At the GW (G0W0 from HSE06) level, BiSO$_{3}$F (space group P2$_{1}$/m) shows a computed band gap of 5.63 eV.
At the LDA (VWN) level, TlSbTeO$_{6}$ (space group P312) ((0001) in-plane biaxial strain of +2%) shows a computed band gap of 1.33 eV.
At the r²SCAN+rVV10 level, InGaS$_{3}$ (space group Cmc2$_{1}$) shows a computed band gap of 2.25 eV. In experiments on InGaS3 (P61), the band gap is 2.73 eV (imaging spectroscopic ellipsometry).
At the HSE level, Ge$_{6}$SiO$_{8}$ (space group F$\bar{4}$3m) shows a computed band gap of 3.45 eV.